Compound; Symmetry; System; Method; Remark; Atomic volume [Å³ per atom]; experiment
Ge2 Nb1 Si2 W1; C2/m, no. 12; biaxial ε∥ = -0.8%, (001) plane; r2SCAN; -; 14.6; -
Sr4Sn3O10; I4/mmm; -; rigid-ion Morse (force field); -; 14.1; -
MgLaPtIn3; Pmma; -4.5% biaxial strain in the (001) plane; MACE-MPA-0 (machine-learned potential); -; 22.7; -
C6H16Cu2N2O12; P-1, no. 2; -; r²SCAN+D3(BJ); -; 8.9; volume 9.22 Å³/atom (293 K, diffraction)
C1 Ge1 Si12; R3m, no. 160; biaxial ε∥ = +0.5%, (0001) plane; PBEsol; -; 19.0; -
Al1 Cr4 Cu1 Se8; F-43m, no. 216; -; PET-OMat-S (machine-learned potential); -; 20.8; -
Al1 As4 Ga2 In1; I-4, no. 82; -; SCAN; -; 24.0; -
Cr2 Pd3 Pt5; Pm, no. 6; AFM stacking of FM (001) layers; PBEsol; -; 14.4; -
HgSnN2; I-42d; -; vdW-DF-C09; -; 16.2; -
monoclinic WO3; P21/c, no. 14; -; PBEsol; -; 13.7; volume 13.22 Å³/atom (diffraction)
Al7 In1 N2 P6; Pmm2, no. 25; uniaxial strain ε = -1.2% along [010]; GFN1-xTB (tight binding); -; 19.9; -
Cr1 O4 Zn2; C2/c, no. 15; -; r2SCAN; -; 14.2; -
LiAlS2; R3m; -; PET-MAD-S 1.6 (machine-learned potential); -; 17.3; -
Ru3Cu2; R-3m; -; SevenNet-l3i5 (machine-learned potential); -; 13.6; -
C1 Ge1 Si1; P-3m1, no. 164; -; rev-vdW-DF2; -; 15.0; -
SnPtS4; P-4m2; +3% uniaxial strain along [001]; MACE-MPA-0 (machine-learned potential); -; 22.7; -
NbWTa2Te8; Pmm2; -; rev-vdW-DF2; -; 26.4; -
Sb2 Se2 Te1; R3m, no. 160; -; rev-vdW-DF2; -; 28.8; volume 28.79 Å³/atom (diffraction)
O2 S1 Se1 Te2; Pm, no. 6; biaxial ε∥ = -2%, (001) plane; HSE06+D3; -; 20.1; -
Cl1 I1 Pb1; Pnma, no. 62; -; rev-vdW-DF2; doubtful: two programs disagree under rev-vdW-DF2; 30.1; -
Au1 Ba1 P1; P-6m2, no. 187; -; PBEsol; -; 24.9; -
Al3 Co3 Nb1 Ta1; P4mm, no. 99; biaxial ε∥ = +1%, (001) plane; PBEsol; -; 13.7; -
C9H7N5; P-1, no. 2; -; r²SCAN+D3(BJ); -; 10.0; volume 10.68 Å³/atom (293 K, diffraction)
As2 Cd1 La2 O2 Zn1; P-4m2, no. 115; -; BEEF-vdW; -; 20.6; -